Simulation summary

Within GGA-PBE, hexagonal close-packed magnesium metal (remark: without LO-TO splitting) is found to have a highest zone-center phonon frequency of 265 cm⁻¹. Experimentally, it has a highest zone-centre phonon of 7.23 THz (hcp, 290 K, Γ3+ mode, from force-constant fit to measured phonon data).

Within SevenNet-0 (machine-learned potential), trigonal Al4NbC4 (P-3m1) (remark: without LO-TO splitting) is found to have a highest zone-center phonon frequency of 821 cm⁻¹.

cubic Ca2OsH6 (Fm-3m) (biaxially strained by +2% in the (110) plane, cell otherwise fixed) was studied in MACE-MPA-0 (machine-learned potential) (remark: without LO-TO splitting), where its highest zone-center phonon frequency equals 1897 cm⁻¹.

LaYO3 (P3m1) was studied in GGA-PBE (remark: without LO-TO splitting), where its highest zone-center phonon frequency equals 479 cm⁻¹.

Within GGA-PBEsol, anti-CdCl2-type cesium monoxide (R-3m) (remark: without LO-TO splitting) is found to have a highest zone-center phonon frequency of 287 cm⁻¹.

Within PET-OMAD-S (machine-learned potential), cubic sodium iodide (NaI) (Fm-3m) (remark: without LO-TO splitting) is found to have a highest zone-center phonon frequency of 113 cm⁻¹. In the lab, NaI (Fm-3m) shows a highest zone-centre phonon of 115 cm⁻¹ (film, far-infrared transmission).

tetragonal RuCoAl2 (P4/mmm) was studied in DFT-LDA (remark: without LO-TO splitting), where its highest zone-center phonon frequency equals 398 cm⁻¹.

Within GGA-PBEsol, wurtzite indium(III) phosphide (P63mc) (+4.5% strain along [0001], no Poisson relaxation) (remark: without LO-TO splitting) is found to have a highest zone-center phonon frequency of 301 cm⁻¹. In the lab, unstrained InP (zinc blende, F-43m) shows a highest zone-centre phonon of 302 cm⁻¹ (confocal micro-Raman).

Within GGA-PBE, tetragonal ordered Ca0.5Ba0.5SnO3 (P4/mmm) (remark: without LO-TO splitting) is found to have a highest zone-center phonon frequency of 758 cm⁻¹.

hexagonal GaBNSb (P-6m2) was studied in PBE+D3(BJ) (remark: without LO-TO splitting), where its highest zone-center phonon frequency equals 903 cm⁻¹.

Within PET-MAD-S 1.6 (machine-learned potential), tetragonal tungsten digermanide (WGe2) (I4/mmm) (remark: without LO-TO splitting) is found to have a highest zone-center phonon frequency of 265 cm⁻¹.

Within MACE-MPA-0 (machine-learned potential), BaPbZr2O6 (Pmm2) (remark: without LO-TO splitting) is found to have a highest zone-center phonon frequency of 691 cm⁻¹.

Within GGA-PBE, trigonal ordered Ga0.5Al0.5N (P3m1) ((0001) in-plane biaxial strain of -2.4%) (remark: without LO-TO splitting) is found to have a highest zone-center phonon frequency of 705 cm⁻¹.

wurtzite gallium(III) antimonide (P63mc) was studied in PW91 (remark: without LO-TO splitting), where its highest zone-center phonon frequency equals 214 cm⁻¹. Measurements on GaSb (zinc blende, F-43m) find a highest zone-centre phonon of 225.6 cm⁻¹ (Raman scattering).

Within GGA-PBEsol, trigonal carbon dioxide (CO2) (P3221) (remark: without LO-TO splitting) is found to have a highest zone-center phonon frequency of 1177 cm⁻¹. Experimentally, CO2 (alpha-CO2 (cubic), Pa-3) has a highest zone-centre phonon of 2344 cm⁻¹ (film, 65 K, infrared transmission spectroscopy).

zinc(II) oxide (ZnO) was studied in DFT-LDA (remark: without LO-TO splitting), where its highest zone-center phonon frequency equals 555 cm⁻¹. As measured, ZnO (P63mc) has a highest zone-centre phonon of 552 cm⁻¹ (the silent B1 mode, at 10 K, by inelastic neutron scattering, on a single crystal).

rhombohedral Ag4Se3 (R-3m) was studied in PET-OMat-S (machine-learned potential) (remark: without LO-TO splitting), where its highest zone-center phonon frequency equals 121 cm⁻¹.

Within GGA-PBEsol, trigonal In6PAs2Sb3 (P3m1) (remark: without LO-TO splitting) is found to have a highest zone-center phonon frequency of 296 cm⁻¹.

Within MACE-MPA-0 (machine-learned potential), cubic Pb7CaZr8O24 (Pm-3m) (remark: without LO-TO splitting) is found to have a highest zone-center phonon frequency of 800 cm⁻¹.

Within GGA-PBEsol, monoclinic barium disulfide (BaS2) (C2/c) ((001) in-plane biaxial strain of +3%) (remark: without LO-TO splitting) is found to have a highest zone-center phonon frequency of 457 cm⁻¹. In the lab, BaS2 (C2/c) shows a highest zone-centre phonon of 474 cm⁻¹ (nanostructure, Raman).

PtGeSb2TeSe4 (Cm) was studied in PET-OMat-S (machine-learned potential) (remark: without LO-TO splitting), where its highest zone-center phonon frequency equals 193 cm⁻¹.

GeSi5 (Imm2) (at 2 GPa) was studied in GGA-PBEsol (remark: without LO-TO splitting), where its highest zone-center phonon frequency equals 511 cm⁻¹.

antifluorite dimagnesium stannide (shear strain of +3% between the [001] and [110] directions) was studied in GGA-PBE (remark: without LO-TO splitting), where its highest zone-center phonon frequency equals 211 cm⁻¹. Experimentally, unstrained Mg2Sn (antifluorite, Fm-3m) has a highest zone-centre phonon of 221 cm⁻¹ (ceramic, 300 K, Raman spectroscopy).

orthorhombic NaScHf2O6 (Amm2) was studied in MACE-MPA-0+D3(BJ) (machine-learned potential) (remark: without LO-TO splitting), where its highest zone-center phonon frequency equals 824 cm⁻¹.

Within SevenNet-l3i5 (machine-learned potential), tetragonal Li4CuF5 (I4/mmm) (remark: without LO-TO splitting) is found to have a highest zone-center phonon frequency of 476 cm⁻¹.

tetragonal ordered Sc0.25In0.25Al0.5N (I-4) (uniaxial strain ∥ [001]: +1.2%) was studied in GGA-PBEsol (remark: without LO-TO splitting), where its highest zone-center phonon frequency equals 669 cm⁻¹.

Within SevenNet-0+D3(BJ) (machine-learned potential), trigonal ordered InSe0.75S0.25 (P3m1) (remark: without LO-TO splitting) is found to have a highest zone-center phonon frequency of 263 cm⁻¹.

trigonal ordered Si0.5Ge0.5 (P3m1) (uniaxial strain ∥ [11-20]: +1.2%) was studied in GFN1-xTB (tight binding) (remark: without LO-TO splitting), where its highest zone-center phonon frequency equals 432 cm⁻¹. When Si0.5Ge0.5 (diamond-type random alloy, Fd-3m) is measured, the highest zone-centre phonon is 490 cm⁻¹ (film, 300 K, Raman scattering).

A two-dimensional crystal of PdPtSe2S2 (uniaxial Δa/a_0 = +2.25%, with a the shortest lattice vector) was studied in GGA-PBEsol (remark: without LO-TO splitting), where its highest zone-center phonon frequency equals 418 cm⁻¹.

A two-dimensional crystal of lead(II) selenide (PbSe) was studied in GGA-PBE (remark: without LO-TO splitting), where its highest zone-center phonon frequency equals 168 cm⁻¹.

Within r2SCAN meta-GGA, CLYC (cesium lithium yttrium chloride) (remark: without LO-TO splitting) is found to have a highest zone-center phonon frequency of 281 cm⁻¹.

Within GGA-PBE, rutile SnO2 (P42/mnm) (-1.5% biaxial strain in the (001) plane) (remark: without LO-TO splitting) is found to have a highest zone-center phonon frequency of 731 cm⁻¹. Measurements on unstrained SnO2 (rutile, P42/mnm) find a highest zone-centre phonon of 776 cm⁻¹ (single crystal, B2g, Raman).